DFT results

With LDA, we obtain for silicon (Si) an electronic permittivity of 13.3. When it is measured, the electronic permittivity is 12 (diamond).
Calculations on lacunar spinel GaV$_4$S$_8$ in F$\bar{4}$3m, No. 216 with revPBE yield a volume of 18.2 Å³/atom. Experimentally, GaV4S8 (F-43m) has a volume of 17.34 Å³/atom (diffraction).
With optB88-vdW, we obtain for cubic Be$_3$Mn$_4$Si$_3$O$_{12}$S in P$\bar{4}$3n, No. 218 a formation energy of -2.45 eV/atom.
With r2SCAN, we obtain for monoclinic lanthanum calcium oxyborate (Ca$_4$LaO(BO$_3$)$_3$) in Cm, No. 8 a cohesive energy of 6.51 eV per atom.